Simulation summary

Task: estimate the DFT (r2SCAN) result for B_{Ga} (next to 1 P and 3 Sb) in Al2Ga4P3Sb3 in Pm (on 1 of 8 sublattice sites).
Answer: calculated largest energy gap near the Fermi level 0.263 eV and calculated ε(lowest unoccupied) − ε(highest occupied) 0.263 eV

Q: What does DFT (r2SCAN) give for Hf6NZr2 in Fm-3m?
A: The mean density of states in a window of roughly ±0.2 eV centred on EF is 0.988 states/eV per atom.

Q: What does DFT (PBEsol) give for Pt6Ni5Si in C2/m?
A: The spin polarization near the Fermi level is -31.81 % and the largest single-site spin moment (m_max) is 0.662 μ_B.

Task: estimate the DFT (r2SCAN) result for Cd5HgS3Te3 in Cm.
Answer: mh* (harmonic average over directions) 0.244 m0

Task: estimate the HSE03 result for Al substituting for Ga in chalcopyrite CuGaSe2 in I-42d (1 in 8).
Answer: calculated largest energy gap near the Fermi level 1.256 eV and calculated ε(lowest unoccupied) − ε(highest occupied) 1.256 eV
Measurements on undoped CuGaSe2 (chalcopyrite, I-42d) find a band gap of 1.67 eV (direct).

Task: estimate the DFT (r2SCAN) result for Ca_{Ti} in MgAgAs-type GePtTi (on 1 of 8 sublattice sites).
Answer: cell length a 6.006 angstrom, doped-site bond distance d_avg, averaged over the 4 nearest neighbours 2.735 angstrom and relative change in volume per atom 2.830 %

Task: estimate the PET-OMAD-S+D3(BJ) (machine-learned potential) result for neutral Vac_{S} (next to 3 Hf, 3 S and 1 Zr) in HfS6Zr2 in P-3m1 (36-atom cell, chemical potentials of the pure elements).
Answer: energy of formation 0.48 eV

Q: What does hybrid DFT (HSE06) give for Mn8Si in I4/mmm?
A: The atomic volume is 10.4 Å3/atom.

Q: What does DFT (PBEsol) give for As_{Au} in Au4Ti in C2/m (on 1 of 24 sublattice sites)?
A: The mean density of states in a window of roughly ±0.4 eV centred on EF is 0.583 states/eV per atom.

Task: estimate the DFT (PBEsol) result for Hg substituting for In (site 2 of 3) in In3Al5P6As2 in Pm (1 in 6).
Answer: calculated largest energy gap near the Fermi level 1.030 eV and calculated ε(lowest unoccupied) − ε(highest occupied) 0.000 eV

Task: estimate the DFT (r2SCAN) result for N4Nb2VZr(100) in Imm2 (5.9 Å thick film).
Answer: average nearest-neighbor distance 2.041 angstrom, film thickness (nucleus to nucleus) 4.604 angstrom and shortest interatomic distance d_min 1.930 angstrom

Task: estimate the hybrid DFT (HSE06) result for Ni2PdSn4(001) in C2/m (5.1 Å thick film) (remark: doubtful: it includes the strain energy of another functional's geometry).
Answer: E_surf 0.99 J m-2

Q: What does DFT (r2SCAN) give for Zn_{Pt} (next to 4 Ag and 8 Pt) in AgPt6Zr in P4/mmm (doped with 4.17% zinc)?
A: The cell length a is 3.997 angstrom, the unit-cell parameter c is 7.970 angstrom, the doped-site bond distance d_avg, averaged over the 12 nearest neighbours is 2.815 angstrom and the relative change in volume per atom is -0.199 %.

Q: What does RPA@r2SCAN give for MoTi5 in Cmmm?
A: The ΔHf is 0.02 eV per atom.

Q: What does DFT (r2SCAN) give for Tl substituting for Al in AuAl in Pnma (12.5% Tl)?
A: The mean density of states in a window of roughly ±0.4 eV centred on EF is 0.225 states/eV per atom.

Q: What does DFT (r2SCAN) give for neutral Vac_{S} in a sheet of ordered NiSe1.5S0.5 (36-atom cell, chemical potentials of the pure elements)?
A: The energy of formation is 0.97 eV.

Task: estimate the r2SCAN+SOC result for Ba2HgPSb(100) in P2_1/m (7.6 Å thick film).
Answer: ionisation energy 3.00 eV

Q: What does hybrid DFT (HSE06) give for AlF6In2(010) in C2/m (7.2 Å thick film)?
A: The calculated energy gap is 0.00 eV.

Task: estimate the DFT (PBEsol) result for MoTaW in I4mm.
Answer: atomic volume 16.1 Å3/atom

Q: What does PBEsol+SOC give for F6KOs in R-3 (remark: doubtful: the moment doesn't fit the electron count, so bands are partly filled on this k-mesh)?
A: The largest single-site spin moment (m_max) is 2.028 μ_B and the maximum on-site orbital magnetic moment (absolute value) is 0.145 μ_B.

Task: estimate the HISS result for BaIrRhSn2 in P4/nmm.
Answer: mean density of states in a window of roughly ±0.4 eV centred on EF 0.478 states/eV per atom

Task: estimate the r2SCAN+SOC result for neutral Vac_{Au} in Au2MgSc in P6_3/mmc (32-atom cell, chemical potentials of the pure elements) (remark: doubtful: it includes the strain energy of another functional's geometry).
Answer: energy of formation 1.81 eV

Task: estimate the HISS result for Al2Cu3Mo in C2.
Answer: calculated energy gap 0.00 eV

Q: What does r2SCAN+D3(BJ)+SOC give for Sb substituting for Mo in alpha-MoB2 in P6/mmm (1 in 18)?
A: The mean density of states in a window of roughly ±0.4 eV centred on EF is 0.448 states/eV per atom.

Q: What does DFT (r2SCAN) give for CoMn2Ni in I-4m2 (remark: doubtful: it relaxed to a cell whose proportions differ from the given one's by over 8%; without LO-TO splitting)?
A: The maximum zone-center phonon frequency (no LO-TO splitting) is 288 1/cm.

Task: estimate the DFT (r2SCAN) result for In3Ga2AsSb4 in Cm (remark: doubtful: the gap is so narrow that the bands may be crossed or inverted).
Answer: calculated energy gap 0.02 eV

Q: What does HISS give for Ga3LaPt(100) in I4mm (6.5 Å thick film)?
A: The calculated energy gap is 0.00 eV.

Q: What does DFT (PBEsol) give for Fe in Fm-3m?
A: The cell length a is 3.402 angstrom, the density ρ is 9.418 g/cm³, the average nearest-neighbor distance is 2.406 angstrom and the average distance from Fe to its 12 nearest neighbors is 2.406 angstrom.
Measurements on Fe (Fm-3m) find a = 3.577 Å (nanostructure). Measurements on Fe (bcc, Im-3m) find a density of 7.8 g/cm³.

Q: What does PET-OMAD-S (machine-learned potential) give for Al2C2Nb3Zr(11-20) in P3m1 (7.8 Å thick film)?
A: The E_surf is 2.49 J m-2.

Q: What does hybrid DFT (HSE06) give for Sb_{P} (site 2 of 2) in Al3AsNP in P1 (on 1 of 8 sublattice sites) (remark: doubtful: the cell isn't fully relaxed)?
A: The energy of substitution is 2.14 eV.

Q: What does DFT (r2SCAN) give for the (110) surface of TiCo8 in I4/mmm (10.5 Å film) (remark: doubtful)?
A: The average nearest-neighbor distance is 2.447 angstrom, the film thickness (nucleus to nucleus) is 8.958 angstrom and the shortest interatomic distance d_min is 2.402 angstrom.

Task: estimate the hybrid DFT (HSE06) result for a neutral Ba-on-Tl antisite (site 2 of 2) in BaSrTl2I6 in R3 (30-atom cell, from the pure elements).
Answer: energy of formation -1.12 eV